First-principles data

SrPbSn2O6 (space group P4/mmm, No. 123) was studied in PBE, where its volume equals 13.9 Å3/atom.
Within vdW-DF2, SiC (space group P63/mmc, No. 194) (at 8 GPa) is found to have a volume of 13.8 Å3/atom. In experiments on SiC (R3m) at ambient pressure, the volume is 10.36 Å³/atom (diffraction).